{"formula": "V3GeN", "sg": "Cmcm", "xc": "LDA", "calculated band gap [eV]": 0.00}
{"formula": "lacunar spinel AlMo₄S₈", "sg": "F4̄3m", "case": "+0.75% (001) biaxial strain", "xc": "LDA", "calculated band gap [eV]": 0.00}
{"formula": "yttrium niobate", "sg": "P2₁/c", "case": "constrained to the InNbO₄ lattice", "xc": "vdW-DF", "calculated band gap [eV]": 2.66, "observed": "unstrained YNbO4 (monoclinic fergusonite, C2/c): band gap 4.55 eV (powder, UV-vis diffuse reflectance)"}
{"formula": "Ga2SeS", "sg": "P63mc", "case": "-1% biaxial strain in the (0001) plane", "xc": "HSE06@PBE", "calculated band gap [eV]": 2.14}
{"formula": "titanium orthosilicate", "sg": "P2", "xc": "HSE03", "calculated band gap [eV]": 5.21}
{"formula": "K₃Cl₂I", "sg": "P6̄m2", "case": "constrained to the Tl₃Cl₂I lattice", "xc": "LDA", "calculated band gap [eV]": 2.96}
{"formula": "Na2BaNBr", "sg": "P4/mmm", "case": "+1% biaxial strain in the (110) plane", "xc": "PBE+D3(BJ)", "calculated band gap [eV]": 0.00}
{"formula": "La2FeScO6", "sg": "P4/mmm", "xc": "HSE", "calculated band gap [eV]": 0.00}
{"formula": "Mo₄SSe₇", "sg": "Pm", "case": "-1.5% (001) biaxial strain", "xc": "HSE06@PBE", "calculated band gap [eV]": 1.32}
{"formula": "BaSrRu2O6", "sg": "Amm2", "xc": "revTPSS", "calculated band gap [eV]": 0.00}
{"formula": "ReMoS₂Te₂", "sg": "Imm2", "case": "-1% (010) biaxial strain", "xc": "r²SCAN", "calculated band gap [eV]": 0.00}
{"formula": "Mg4AsI5", "sg": "P-62m", "xc": "PBE0", "calculated band gap [eV]": 2.57}
{"formula": "PtHfSe₄", "sg": "P2/m", "xc": "LDA (VWN)", "remark": "doubtful: the gap is so narrow that the bands may be crossed or inverted", "calculated band gap [eV]": 0.10}
{"formula": "SiGe", "sg": "I4̄m2", "case": "uniaxial [110] strain of +3%, laterally clamped", "xc": "GW (G0W0@PBE)", "calculated band gap [eV]": 0.80, "observed": "Si0.5Ge0.5 (alloy, amorphous): optical gap 1.45 eV (film, hydrogenated a-Si,Ge:H, about 50 at.% Ge, glow discharge, Tauc plot)"}
{"formula": "Co₄GeSi₃", "sg": "R3", "case": "+1.5% (0001) biaxial strain, out-of-plane dimension fixed", "xc": "SCAN", "calculated band gap [eV]": 0.00}
{"formula": "Ge₄SSe₂Te", "sg": "Pm", "case": "67% unlike-species pairs, Pm ordering", "xc": "PBE0@PBE", "calculated band gap [eV]": 1.68}